Calculated properties

TlTe (space group P-3m1) / r2SCAN+rVV10 / formation energy -0.12 eV atom⁻¹; vs observed: TlTe (I4/mcm): formation enthalpy = -45 kJ/mol (at 298 K, by electromotive force measurements)